| formula | space group | method | volume [Å³ per atom] | observed |
|---|---|---|---|---|
| ordered Mg0.5Hg0.25Zn0.25Te0.75Se0.25 | Pm | DFT (r2SCAN) | 31.0 | - |
| hexagonal Mn3Sn | P6_3/mmc | hybrid DFT (HSE06) | 18.4 | volume 15.77 Å³/atom (diffraction) |